DFT results

With DD-RSH-CAM, we obtain for tetragonal AgCs2Br7 in No. 139 (lattice fixed to that of Rb2AgBr7) a calculated bandgap energy of 1.46 eV. Calculations on monoclinic C12H16CdN2O8 in No. 12 (at 3 GPa) with LDA yield a calculated bandgap energy of 2.87 eV. With LDA, we obtain for trigonal TiTlLiF6 in No. 149 a calculated bandgap energy of 3.67 eV. Calculations on tetragonal Mn2LaSi2C in No. 123 (ferromagnetic) with BLYP yield a calculated bandgap energy of 0.00 eV. Calculations on orthorhombic Ni2PdPtFe4 in No. 65 (at 5 GPa) with TASK yield a calculated bandgap energy of 0.00 eV. With HSE, we obtain for chalcostibite CuSbS2 (ε = -3.6% along [010], all other strain components zero) a calculated bandgap energy of 1.64 eV. When CuSbS2 (Pnma) is measured, the optical gap is 1.5 eV (surface oxidised to antimony oxide, optical measurements). With CAM-B3LYP, we obtain for hexagonal CsAs4N3O6 in No. 191 (+3.6% [1-100]/[11-20] shear strain) a calculated bandgap energy of 6.84 eV. Calculations on monoclinic Mg2SiGeP2As2 in No. 5 (C2 ordered phase, 50% dissimilar pairs) with r²SCAN yield a calculated bandgap energy of 1.57 eV. Calculations on monoclinic InCuI4 in No. 12 with r²SCAN yield a calculated bandgap energy of 0.25 eV. Calculations on Cs2NaZnF6 in Fm-3m (-0.5% biaxial strain in the (111) plane) with HSE03+SOC yield a calculated bandgap energy of 0.00 eV. Calculations on NbRu3 in I4/mmm (-3.6% uniaxial strain along [001]) with MS1 yield a calculated bandgap energy of 0.00 eV. Experimentally, unstrained NbRu3 (phase not stated) has a band gap of 0 eV (a metal, no gap). With HSEsol, we obtain for rhombohedral In4GaP4Bi in No. 160 a calculated bandgap energy of 0.00 eV. Calculations on triclinic C14H16Cu2N8S4 in No. 2 (at 2 GPa) with HSE06+D3(BJ) (remark: doubtful: the cell isn't fully relaxed) yield a calculated bandgap energy of 2.10 eV. Calculations on triclinic C28H14Cl2N4 in No. 2 ((001) plane strained biaxially by +0.75%) with CAM-B3LYP (remark: doubtful: the k-mesh, or the interpolation on it, may be too coarse) yield a calculated bandgap energy of 1.70 eV. Calculations on Ca7In3O2 in Cmmm (at 1.5 GPa) with GGA-PBEsol yield a calculated bandgap energy of 0.00 eV. Calculations on hcp Cr in No. 194 with HSE yield a calculated bandgap energy of 0.00 eV. Experimentally, Cr (Im-3m) has a band gap of 0 eV (a metal, no gap). Calculations on orthorhombic AgCaSb in No. 62 ((001) plane strained biaxially by +0.5%) with ωB97X yield a calculated bandgap energy of 4.29 eV. Calculations on Al4SnSiTe2 in I-4 with LDA yield a calculated bandgap energy of 0.94 eV. With optB86b-vdW, we obtain for rhombohedral NiIrSr2 in No. 160 a calculated bandgap energy of 0.00 eV. With vdW-DF, we obtain for W3MoO12 in Pmmm a calculated bandgap energy of 0.27 eV. With WC, we obtain for CuS in P63mc a calculated bandgap energy of 0.00 eV. With PBEsol+DMFT, we obtain for cubic CoHfLiGe in No. 216 a calculated bandgap energy of 1.09 eV. Calculations on rhombohedral Sn2TiS3Se3 in No. 146 with HSE yield a calculated bandgap energy of 0.75 eV. With HSE06+D3(BJ), we obtain for C6H18B3Cl6N3Pb3 in R3c a calculated bandgap energy of 4.44 eV. Calculations on trigonal LaSiNbO6 in No. 163 with DD-PBE0 yield a calculated bandgap energy of 5.50 eV. Calculations on Cs2Li4ReO6 in P-3m1 with HSE yield a calculated bandgap energy of 1.28 eV. With revTPSS, we obtain for Mn2Pd12BiSb in I4/mmm (spins alternating (101) planes) a calculated bandgap energy of 0.00 eV. Calculations on rhombohedral Al2Zr5C3 in No. 166 (lattice fixed to that of Ti5Al2C3) with vdW-DF-C09 yield a calculated bandgap energy of 0.00 eV. Calculations on Zr5SSe9 in P3m1 (-2% biaxial strain in the (0001) plane) with HSEsol yield a calculated bandgap energy of 0.60 eV. With HSEsol, we obtain for MgIn2O4 in Cmce (on the lattice of MgLa2O4) a calculated bandgap energy of 1.48 eV. Calculations on trigonal Al4NP2Sb in No. 156 (lattice fixed to that of Ga4NP2Sb) with AM05 yield a calculated bandgap energy of 0.00 eV. With r²SCAN, we obtain for FeNi4Zn2Sn in P4/mmm (remark: not the ground state) a calculated bandgap energy of 0.00 eV.